1. Ba2Mg2Bi2O (I4/mmm): r²SCAN+rVV10 volume 28.0 Å³/atom
2. Ba2NdNbO6 (C2/m): r²SCAN volume 15.9 Å³/atom; vs experiment: volume 15.69 Å³/atom (diffraction)
3. NaAl(PO4)F (C2/c): r²SCAN net moment 0.00 μB/atom
4. La5Pt2As (I4/mcm): GGA-PBE energy of formation -0.94 eV/atom
5. YbU2ON2 (I4/mmm): PBEsol, quasi-harmonic to first order mean linear thermal expansion at 300 K by PBEsol 6.9 10⁻⁶/K, mean linear thermal expansion from 300 to 1000 K by PBEsol 8.0 10⁻⁶/K, mean Grüneisen parameter at 300 K by PBEsol 1.42, thermal pressure coefficient at 300 K by PBEsol 3.91 MPa/K
6. Cd3Se3I4 (Pm): HSE06 energy of formation -0.56 eV/atom
7. BaMnIrO6 (P312): r²SCAN calculated least direct gap 0.71 eV
8. LiScS2 (R-3m): r²SCAN density 2.69 g/cm³, energy above competing phases -84 meV/atom, cohesive energy 4.90 eV/atom
9. Cr2BeB6 (P6/mmm), ISPIN = 1: r²SCAN shear modulus 171 GPa, Young's modulus 424 GPa
10. Ba2YInSe5 (Cmc21): r²SCAN+rVV10 energy to give off solid Se 1.42 eV per Se atom, mass that the first step gives off as Se 13.6 %
11. FeCl3 (Pnma): r²SCAN+rVV10 density 2.86 g/cm³, energy above competing phases 43 meV/atom, cohesive energy 3.33 eV/atom; vs experiment: FeCl3 (R-3): cohesive energy 1180.8 kJ/mol (298.15 K, atomisation enthalpy at 298 K); FeCl3 (hexagonal, R-3): density 2.9 g/cm³ (298 K)
12. Al3BO6 (P-1): r²SCAN+U volume 8.6 Å³/atom
13. Ag5Zn2Fe3O10 (C2/m): PBE+U energy of formation -1.06 eV/atom
14. MnTaO3F (Cc): r²SCAN+U energy of formation -2.96 eV/atom
15. CuWCl6 (R3): r²SCAN+rVV10 net moment 0.12 μB/atom
16. Ba(OH)2·H2O (Pm): r²SCAN energy of formation -1.59 eV/atom; vs experiment: Ba(OH)2(H2O) (phase not stated): formation enthalpy -298.4 kcal/mol (298 K)
17. Rb2AgSbTe4 (Fddd): r²SCAN+rVV10 energy of formation -0.55 eV/atom
18. LiPt2O3(OH)3 (Cm): r²SCAN+D4 density 7.50 g/cm³
19. BiAuS2 (R-3m): HSE06 calculated least direct gap 1.37 eV
20. SrCaTb3Si3 (P-31m): r²SCAN energy of formation -0.61 eV/atom
21. Ni2TeSe3 (P21), ISPIN = 1: r²SCAN shear modulus 36 GPa, Young's modulus 95 GPa
22. Sn2SbSe2I3 (Cmc21): r²SCAN+rVV10 net moment 0.00 μB/atom
23. NaAgBr3 (P21/c): r²SCAN density 4.46 g/cm³, energy above competing phases 13 meV/atom, cohesive energy 2.49 eV/atom, states at Fermi level 0.26 per eV per atom
24. Zn3SiSb2Te2 (P-4m2): r²SCAN+rVV10 density 5.43 g/cm³, cohesive energy 2.80 eV/atom
25. Sr2ZnH6 (Fm-3m): r²SCAN density 3.87 g/cm³, energy above competing phases 69 meV/atom, cohesive energy 2.55 eV/atom
26. Ni4GeSi3 (Pm): r²SCAN volume 12.2 Å³/atom
27. U2Mn3Si (P63/mmc): r²SCAN net moment 0.44 μB/atom
28. K3TaTe4 (R3c): GGA-PBE density 4.11 g/cm³, cohesive energy 3.34 eV/atom
29. SrLaTcN4 (P21/c): HSE06 calculated band gap 2.66 eV
30. Cs2CoCrS4 (Fddd): r²SCAN+rVV10 density 3.72 g/cm³, energy above competing phases 0 meV/atom, cohesive energy 3.89 eV/atom
31. Cr4Ni3PdAs4 (Pm): r²SCAN density 7.82 g/cm³, energy above competing phases 15 meV/atom, cohesive energy 3.95 eV/atom, states at Fermi level 0.21 per eV per atom
32. beta-HfNBr (R-3m): r²SCAN energy of formation -1.92 eV/atom